Calculated properties

Compound	Space group	Case	Theory	Remark	Result	experiment
tetragonal ordered Al0.5Ga0.5Sb	P-4m2	-	DFT (LDA)	-	V/N 28.1 A^3/atom	-
CsAgMgSe2	P-4m2	-	DFT (LDA)	-	CBM effective mass 0.11 m_0	-
monoclinic ordered Ga0.5In0.5As0.25Sb0.75	Pm	-2% (100) biaxial strain	DFT-PBEsol	-	V/N 29.1 A^3/atom	-
hexagonal ordered W0.5Mo0.5Co3	P-6m2	+1.6% (11-20) biaxial strain	DFT-PBE	-	strain along the (11-20) plane normal -1.043 %	-
6H-SiC	P6_3mc	-	BLYP	-	theoretical E_g^dir 3.418 eV	SiC (3C, F-43m): smallest direct gap = 6.0 eV (298 K)
ZrPt2NiGe4	Pm	+2% uniaxial strain along [010]	DFT-PBE	-	V/N 17.4 A^3/atom	-
rhombohedral TaAgP2	R-3m	pressurized to 2.5 GPa	SevenNet-0 (machine-learned potential)	-	V/N 17.6 A^3/atom	-
PtSSe	Cm	-	rVV10	-	bulk modulus K 53 GPa	-
hexagonal Co6TiSi6	P6/mmm	cell parameters taken from TiCo6Ge6	DFT-PBEsol	-	avg. NN distance r_NN 2.413 Å; d_avg (Si site to first-shell neighbours) 2.452 Å	-
trigonal TiC	P3m1	-	PET-OMat-S (machine-learned potential)	-	V/N 13.7 A^3/atom	TiC (Fm-3m): volume = 10.13 Å³/atom (diffraction)
rhombohedral WMg2GeO6	R3	-	DFT-PBE	doubtful	CBM effective mass 4.31 m_0	-
orthorhombic CuMnF4	Cmmm	cell parameters taken from MnFeF4	DFT-r2SCAN	-	net spin moment 0.67 Bohr magnetons per atom	-
tetragonal Al4YN5	I4/m	-	r2SCAN+rVV10	-	harmonic average of the effective mass of holes over crystal directions 0.459 m_0	-
tetragonal TiTaN	P4/nmm	+1% (100) biaxial strain	DFT-PBEsol	-	average DOS within approximately ±0.2 eV of the Fermi level 0.983 states/eV per atom	-
cubic Ta3SiGe4	P-43m	-	PET-MAD-S 1.6 (machine-learned potential)	-	Hill-averaged shear modulus G_H 2.01 GPa; Young's modulus (Voigt–Reuss–Hill average) 5.98 GPa; elastic constant C11 83.81 GPa; elastic constant C12 79.31 GPa; elastic constant C44 1.86 GPa	-
tetragonal ordered SrHf0.5Ti0.5O3	I4/m	+3% (001) biaxial strain	MACE-MPA-0 (machine-learned potential)	-	total energy per atom referenced to zero strain 20.22 meV atom⁻¹; average in-plane normal stress (+ tensile, − compressive) 7.933 GPa	-
AgO	P21/c	-0.8% biaxial strain in the (001) plane	DFT-PBE	-	longest Ag–neighbour distance in the first coordination sphere 2.134 Å; strain along the (001) plane normal 0.766 %	-
orthorhombic NbScBa2O6	Pmm2	-	rSCAN	-	V/N 14.1 A^3/atom	-
trigonal AuLiB2C2	P-3m1	-	MACE-MPA-0 (machine-learned potential)	doubtful: it relaxed to a cell whose proportions differ from the given one's by over 8%	heat of formation -0.01 eV per atom	-
cubic TiCaO3	Pm-3m	-	DFT-r2SCAN	-	harmonic average of the effective mass of holes over crystal directions 1.148 m_0	-
orthorhombic Se	Pbam	-	PBE+D3(BJ)	-	crystal density 5.952 g/cc; avg. NN distance r_NN 2.578 Å; unit-cell edge length a 4.003 Å; lattice constant b 7.916 Å; unit-cell parameter c 2.781 Å; minimum distance from Se to any other atom 2.578 Å	Se (trigonal, P3121): density = 4.819 g/cm³ (298 K)
tetragonal ordered Hf0.5Zr0.5O2	P-4m2	uniaxial strain ε = -2% along [001]	GW (G₀W₀@LDA)	-	theoretical E_g^dir 5.981 eV	-
orthorhombic V2Ti3MoN6	Pmm2	-	WC	-	average DOS within approximately ±0.4 eV of the Fermi level 0.600 states/eV per atom	-
trigonal TiZrHfN3	P3m1	-	PET-MAD-S 1.6 (machine-learned potential)	-	heat of formation -1.94 eV per atom	-